At the PBE level, the neutral S self-interstitial in Zn3SSeTe (space group P3m1, no. 156) (supercell of 36 atoms) shows a calculated widest band gap in the vicinity of the Fermi level of 0.312 eV and a calculated electronic gap between occupied and empty levels of 0.312 eV.
At the HSE06 level, a neutral Sn-on-S antisite (site 3 of 3) in Hf2SnS6 (space group P-3m1) (36-atom cell) (remark: doubtful: the moment doesn't fit the electron count, so bands are partly filled on this k-mesh) shows a calculated widest band gap in the vicinity of the Fermi level of 0.874 eV, a calculated electronic gap between occupied and empty levels of 0.000 eV, a net spin magnetization integrated over the cell of 1.005 μ_B and a maximum spin magnetic moment on a single atom of 0.414 μ_B.
At the PBE level, an In-on-Zr substitution in reidite (ZrSiO4) (space group I4_1/a, no. 88) (In doping level: 12.5%) (remark: doubtful: the moment doesn't fit the electron count, so bands are partly filled on this k-mesh) shows a calculated widest band gap in the vicinity of the Fermi level of 4.029 eV and a calculated electronic gap between occupied and empty levels of 0.000 eV. As measured, undoped ZrSiO4 (I41/amd) has a band gap of 7.1 eV (estimate from synchrotron-excited luminescence spectra).
According to HSE06, a neutral Se vacancy (site 1 of 2) in MoW2S4Se2 (space group P3m1, no. 156) (supercell of 36 atoms) has a calculated widest band gap in the vicinity of the Fermi level of 0.759 eV and a calculated electronic gap between occupied and empty levels of 0.759 eV.
At the HSE06 level, neutral antisite Se on the S sublattice (site 3 of 3) in a sheet of Pt4SeS7 (supercell of 36 atoms) shows a calculated widest band gap in the vicinity of the Fermi level of 2.475 eV and a calculated electronic gap between occupied and empty levels of 2.475 eV.
At the HSE06 level, an In-on-Ge substitution in Ge2SiN4 (space group I-42d, no. 122) (on 1 of 8 sublattice sites) shows a calculated widest band gap in the vicinity of the Fermi level of 3.127 eV, a calculated electronic gap between occupied and empty levels of 0.000 eV, a net spin magnetization integrated over the cell of 1 μ_B and a maximum spin magnetic moment on a single atom of 0.190 μ_B.
At the PBEsol level, C substituting for N (site 2 of 6) in In3GaAl2N6 (space group P1) (1 in 12) (remark: doubtful: it relaxed to a cell whose proportions differ from the given one's by over 8%) shows a calculated widest band gap in the vicinity of the Fermi level of 0.516 eV and a calculated electronic gap between occupied and empty levels of 0.000 eV.
At the HSE06@PBE level, Zn3CdSSe3 (space group R3m, no. 160) shows a calculated widest band gap in the vicinity of the Fermi level of 2.348 eV and a calculated electronic gap between occupied and empty levels of 2.348 eV.
At the PBEsol level, B substituting for Si in alpha-cristobalite SiO2 (space group P41212) (25% B) shows a calculated widest band gap in the vicinity of the Fermi level of 5.715 eV and a calculated electronic gap between occupied and empty levels of 0.000 eV. Measurements on undoped SiO2 (phase not stated) find a band gap of 9.0 eV (indirect).
According to HSE06, a neutral Br vacancy in B1 RbBr (supercell of 32 atoms) has a calculated widest band gap in the vicinity of the Fermi level of 4.348 eV, a calculated electronic gap between occupied and empty levels of 0.381 eV and a maximum spin magnetic moment on a single atom of 0.009 μ_B. Measurements on undoped RbBr (rocksalt, Fm-3m) find a band gap of 7.4 eV.
At the HSE06@PBE level, a neutral S vacancy (site 1 of 3) in Al2S3 (space group Cc) (30-atom cell) shows a calculated widest band gap in the vicinity of the Fermi level of 3.838 eV and a calculated electronic gap between occupied and empty levels of 3.838 eV. In experiments on undoped Al2S3 (P61), the band gap is 4.1 eV.
At the PBE0 level, In substituting for Si in 3C-SiC (space group F-43m) (1 in 27) shows a calculated widest band gap in the vicinity of the Fermi level of 1.947 eV and a calculated electronic gap between occupied and empty levels of 0.000 eV. Experiment gives undoped SiC (β (cubic, 3C), F-43m) a band gap of 2.3 eV.
According to HSE06@PBE, a S-on-Cl substitution in orthorhombic CaCl2 (space group Pnnm, no. 58) (S doping level: 6.25%) has a calculated widest band gap in the vicinity of the Fermi level of 3.872 eV, a calculated electronic gap between occupied and empty levels of 2.385 eV, a net spin magnetization integrated over the cell of 1 μ_B and a maximum spin magnetic moment on a single atom of 0.450 μ_B. Experiment gives undoped CaCl2 (Pnnm) a band gap of 10.5 eV (single crystal, XPS and quantum yield).
At the PBE+D3(BJ) level, a Hg-on-B substitution in Mg3B2O6 (space group Pnnm, no. 58) (Hg doping level: 12.5%) shows a calculated widest band gap in the vicinity of the Fermi level of 3.512 eV and a calculated electronic gap between occupied and empty levels of 0.597 eV.
According to r2SCAN, a Pb-on-In substitution (site 3 of 3) in In5P3As2 (space group Cm, no. 8) (on 1 of 15 sublattice sites) has a calculated widest band gap in the vicinity of the Fermi level of 0.241 eV and a calculated electronic gap between occupied and empty levels of 0.000 eV. Experiment gives In5P3As2 (alloy, F-43m) a band gap of 0.93 eV (film, 4 K, photoluminescence).
At the HSE06 level, Fe2BiLaO6 (space group R3, no. 146) shows a calculated widest band gap in the vicinity of the Fermi level of 3.281 eV, a calculated electronic gap between occupied and empty levels of 3.281 eV and a maximum spin magnetic moment on a single atom of 4.128 μ_B. In the lab, Fe2BiLaO6 (orthorhombic perovskite, Pnma) shows a band gap of 2.17 eV (ceramic, UV-Vis-NIR diffuse reflectance).
At the r²SCANh level, AlGaN2 (space group Cm, no. 8) shows a calculated widest band gap in the vicinity of the Fermi level of 4.151 eV and a calculated electronic gap between occupied and empty levels of 4.151 eV.
At the PBEsol level, ZnCdS2 (space group P3m1, no. 156) shows a calculated widest band gap in the vicinity of the Fermi level of 1.311 eV and a calculated electronic gap between occupied and empty levels of 1.311 eV.
At the r2SCAN level, a Se-on-N substitution (site 2 of 2) in β-Si3N4 (on 1 of 16 sublattice sites) shows a calculated widest band gap in the vicinity of the Fermi level of 2.680 eV and a calculated electronic gap between occupied and empty levels of 0.000 eV. Experiment gives undoped Si3N4 (cubic spinel, Fd-3m) a band gap of 4.8 eV (powder, soft X-ray absorption and emission spectroscopy).
According to r2SCAN, a neutral Li interstitial in LiC (space group Immm) (32-atom cell) has a calculated widest band gap in the vicinity of the Fermi level of 3.552 eV and a calculated electronic gap between occupied and empty levels of 0.000 eV.
According to HSE06, a neutral O vacancy in CrOCl (space group Pmmn, no. 59) (supercell of 24 atoms) has a calculated widest band gap in the vicinity of the Fermi level of 1.685 eV, a calculated electronic gap between occupied and empty levels of 1.685 eV, a net spin magnetization integrated over the cell of 24 μ_B and a maximum spin magnetic moment on a single atom of 2.928 μ_B. Measurements on undoped CrOCl (Pmmn) find a band gap of 2.8 eV.
At the HSE06 level, InSc2Y2N5 (space group R3m, no. 160) shows a calculated widest band gap in the vicinity of the Fermi level of 1.568 eV and a calculated electronic gap between occupied and empty levels of 1.568 eV.
At the HSE06@PBE level, ilmenite-type NbLiO3 (space group R-3, no. 148) shows a calculated widest band gap in the vicinity of the Fermi level of 5.916 eV and a calculated electronic gap between occupied and empty levels of 5.916 eV. As measured, NbLiO3 (R3c) has a band gap of 3.88 eV (UV absorption edge).
At the r2SCAN level, GaAlAs2 (space group Cm) shows a calculated widest band gap in the vicinity of the Fermi level of 1.370 eV and a calculated electronic gap between occupied and empty levels of 1.370 eV.